Computed values

CaFe4B4 [P42/n]
functional: r²SCAN
net moment: 0.00 μB/atom

pyrite-type magnesium ditelluride [Pa$\bar{3}$]
functional: DD-RSH-CAM
calculated band gap by DD-RSH-CAM: 2.01 eV

Zr2InN [P63/mmc], (10-10) surface
functional: BEEF-vdW, on RPBE's structures
adsorption energy of CO by BEEF-vdW: -1.30 eV

Bi$_{24}$OsTe$_{23}$Se$_{24}$ [Cm]
functional: r²SCAN+rVV10
remark: the magnetic order is undecided
net moment: 0.01 μB/atom

Sn$_3$SbTe$_2$ [Pnma]
functional: r²SCAN+rVV10
calculated band gap: 0.00 eV

Sc-Ni-Ga compound ScNiGa$_2$ [Cmcm]
functional: r²SCAN
energy of formation: -0.69 eV/atom

Tm-Pt-Ga compound TmPtGa [Pnma]
functional: r²SCAN
remark: 4f levels left out
calculated band gap: 0.00 eV

indium tungsten oxide (In$_2$WO$_6$) [P2$_1$2$_1$2$_1$], Mg at an interstitial site (Mg$_\text{i}$)
functional: the study of a defect (r²SCAN, against HSE06's band edges, with one trapped carrier's self-interaction removed)
defect's formation energy in mid-gap, under the growth that favours it: -0.42 eV
interstitial's formation energy in mid-gap, from its element: -4.81 eV

Heusler Pd2HfAl [Fm-3m], (211) surface
functional: r²SCAN
remark: perhaps lowered by a distortion
surface energy: 1.78 J/m2

YVW2O8 [P2/c]
functional: r²SCAN+U
bulk modulus: 177 GPa

barium thorium palladium phosphide (BaThPd$_2$P$_2$) [P6$_3$/mmc]
functional: r²SCAN
density: 8.01 g/cm³
energy above competing phases: -38 meV/atom
cohesive energy: 5.12 eV/atom
states at Fermi level: 0.08 per eV per atom

mercury cadmium platinum oxide (Hg$_8$Cd$_7$PtO$_{16}$) [C2/m], (20$\bar{1}$) surface plane
functional: r²SCAN
remark: perhaps lowered by a distortion
surface energy: 0.49 J/m2

1T-chromium diselenide
functional: r²SCAN+rVV10, from the Fermi surface
mean plasma frequency: 3.97 eV

zinc titanium niobium oxide (ZnTiNb$_2$O$_8$) [P2], (120) surface plane
functional: r²SCAN
surface energy: 1.10 J/m2

La4Ru2Cl [R-3m]
functional: r²SCAN+rVV10
shear modulus: 15 GPa
Young's modulus: 41 GPa

tantalum iron silicide (TaFeSi) [Pnma]
functional: r²SCAN
largest atomic moment: 2.17 μB
magnetisation: 0.00 T
size of the spin polarisation at Fermi level: 0.00 %
lead of parallel spins over the best other order: -81 meV per magnetic atom

copper zirconium sulfide (Cu$_4$ZrS$_4$) [I$\bar{4}$2m]
functional: r²SCAN
energy of formation: -0.64 eV/atom

CuZn3O(PO4)2 [C2/m], (20-1) surface
functional: r²SCAN
surface energy: 0.79 J/m2

calcium nickel phosphide (Ca$_5$Ni$_9$P$_7$) [P$\bar{6}$]
functional: r²SCAN
bulk modulus: 78 GPa

Mn-Pt-Ga compound Mn$_2$Pt$_5$Ga [Pbam], (001) surface plane
functional: r²SCAN
surface energy: 1.92 J/m2

Pr3Th5As8 [R-3m], interstitial P
functional: r²SCAN+rVV10
remark: sensitive to the k-mesh
binding energy of one added P atom: -1.44 eV

cadmium pyrovanadate [C2/m]
functional: HSE
volume: 14.2 Å³/atom
measured: Cd2V2O7 (P-1): volume 12.79 Å³/atom (296 K, diffraction)

Sr-Ir compound Sr$_3$Ir [R$\bar{3}$]
functional: r²SCAN+rVV10
bulk modulus: 16 GPa

TiNiSi-type LaPdSn(101) surface
functional: RPBE
adsorption energy of H by RPBE: -0.33 eV
adsorption energy of OH by RPBE: -1.43 eV
adsorption energy of H less that of OH by RPBE: 1.10 eV

Ag2SnTe2S [Cc]
functional: HSE
calculated band gap: 0.31 eV

HgTeSe$_2$ [C2/m]
functional: r²SCAN+rVV10
energy of formation: -0.12 eV/atom

OsGa3 [P42/mnm]
functional: r²SCAN
energy of formation: -0.29 eV/atom
measured: formation enthalpy -110 kJ/mol (298 K, direct synthesis calorimetry)

Ba-Au-Ga compound Ba$_3$Au$_4$Ga$_4$ [Immm], (114) surface plane
functional: r²SCAN
work function: 2.92 eV

ScIrAs [P-62m]
functional: r²SCAN
net moment: 0.00 μB/atom

Li$_2$In$_2$SiS$_6$ [Cc]
functional: r²SCAN+rVV10
density: 3.21 g/cm³
energy above competing phases: -16 meV/atom
cohesive energy: 3.93 eV/atom
measured: density 3.203 g/cm³ (monoclinic, calculated from X-ray cell)

ZnGa$_2$GeN$_4$ [I$\bar{4}$2m]
functional: DD-r²SCANH with spin-orbit coupling
excess of the least direct gap over the band gap by DD-r2SCANH: 0.00 eV

calcium tetraboride(100) surface [P4/mbm]
functional: r²SCAN+rVV10
work function: 3.69 eV